First-principles data

At the GGA-PBE level, the (1 1 0) face of B2 NiMn (4.1 Å thick layer) (remark: doubtful: it includes the strain energy of another functional's geometry) shows an E_surf of 1.7 J m⁻².
According to r²SCAN, a neutral Ge-on-Si antisite (site 2 of 3) in ordered Ge0.625Si0.375 [P3m1, trigonal] (supercell of 32 atoms, under silicon-rich conditions) (remark: doubtful: it includes the strain energy of another functional's geometry) has a formation energy of -0.1 eV.
At the GGA-PBE level, the (0 0 1) face of Cu3Al2 [C2/m, monoclinic] (8.5 Å thick layer) (remark: doubtful: it includes the strain energy of another functional's geometry) shows an E_surf of 1.4 J m⁻².
Experiment gives bulk GaSe (P63/mmc) a smallest direct gap of 1.97 eV (powder, diffuse reflectance). According to PBE0@PBE, an atomically thin sheet of beta-GaSe [P6_3/mmc, hexagonal] (3-layer) has a theoretical lowest direct band-gap energy E_dir of 2.716 eV.
At the vdW-DF2 level, the (1 0 0) face of TiNiSi2 [Pmn2_1, orthorhombic] (5.7 Å thick layer) shows an electronic DOS in a window of about ±0.2 eV centered on the Fermi energy of 0.731 states/eV per atom.
According to LDA, a neutral vacancy on the Cl sublattice in ZrCl3 [P6_3/mcm, hexagonal] (24-site supercell) (remark: doubtful) has an electronic DOS in a window of about ±0.4 eV centered on the Fermi energy of 0.434 states/eV per atom.
At the PET-OMat-S (machine-learned potential) level, the (001) surface of Co2SbAsS2 [P21] (5.7 Å film) shows an E_surf of 0.7 J m⁻².
According to GGA-PBE, Zn substituting for Al (4-fold site) in CaInAl2As [P3m1, trigonal] (on 1 of 12 sublattice sites) has a ΔE_sub of -0.1 eV.
According to PET-OMat-S+D3(BJ) (machine-learned potential), ordered Sc0.5In0.5N [C2/m, monoclinic] has a modulus of rigidity (Hill average) of 113.1 GPa and an aggregate Young's modulus Y (VRH) of 281.5 GPa.
When Cu (Fm-3m) is measured, the volume is 11.58 Å³/atom (diffraction). According to r²SCAN, fcc Cu has an atomic volume of 11 Å^3/atom.
Experimentally, TaGe2 (P6222) has a volume of 15.79 Å³/atom (diffraction). At the GGA-PBE level, CrSi2-type TaGe2 shows an atomic volume of 16 Å^3/atom.
According to GGA-PBE, Ba2TiSnO6 [P4/mmm, tetragonal] has an atomic volume of 14 Å^3/atom.
According to GGA-PBE, a slab cut parallel to the (100) plane of TaW (approximately 8 Å thick) has an E_vac − EF of 4.0 eV.
According to r²SCAN, Li3AlGa2S3Se3 [Cm, monoclinic] has an atomic volume of 18 Å^3/atom.
According to HSE06@PBE, a neutral vacancy on the Cl sublattice in tetragonal YOCl (24-site supercell) (remark: doubtful) has a total magnetization of the cell of 1 μ_B.
According to GGA-PBE, the (0 1 0) face of CaSb2 [P2_1/m, monoclinic] (6.4 Å thick layer) has an E_vac − EF of 4.0 eV.
Experimentally, undoped ZnS (6H, P63mc) has a band gap of 3.84 eV. At the GGA-PBE level, Br substituting for S (site 3 of 3) in 6H-ZnS (dopant: Br, 5.56%) shows a theoretical maximum gap around the Fermi energy of 1.739 eV and a theoretical HOMO-LUMO energy gap ΔEHL of 0.000 eV.
According to r²SCAN, Ca3LaSi8 [P-4m2, tetragonal] has an electronic DOS in a window of about ±0.4 eV centered on the Fermi energy of 0.265 states/eV per atom.
At the r²SCAN level, Ge substituting for Al in wurtzite AlAs (dopant: Ge, 5.56%) (remark: doubtful) shows a total magnetization of the cell of 0.249 μ_B and a largest local magnetic moment (spin contribution) of 0.031 μ_B.
At the GGA-PBE level, the (11-20) face of ordered Cd0.5Zn0.5S [P3m1, trigonal] (6.0 Å thick layer) shows a mean nearest-neighbour distance of 2.357 Å, a separation of the film's two opposite outermost atomic planes of 4.443 Å and a shortest interatomic distance of 2.268 Å.
Experimentally, GeSe (orthorhombic (GeS-type, Pnma)) has an ionisation energy of 5.47 eV (photoemission). According to LDA, a sheet of α-GeSe [Pnma] (4 layers) has an ionization potential (IP) of 4.7 eV.
According to r2SCAN+rVV10+SOC, a neutral vacancy on the Hf sublattice in HfZrTi2N4 [Pmmm, orthorhombic] (pure-element reservoirs, 32-atom supercell) (remark: doubtful: it includes the strain energy of another functional's geometry) has a formation energy of 3.7 eV.
Experiment gives CdSe (F-43m) a band gap of 1.7 eV (zincblende, 300 K). At the r2SCAN0 level, zincblende CdSe shows a theoretical maximum gap around the Fermi energy of 2.495 eV and a theoretical HOMO-LUMO energy gap ΔEHL of 2.495 eV.
According to GGA-PBE, the (11-20) face of TaInS2 [P-6m2, hexagonal] (4.9 Å thick layer) (remark: doubtful: it includes the strain energy of another functional's geometry) has an E_surf of 1.1 J m⁻².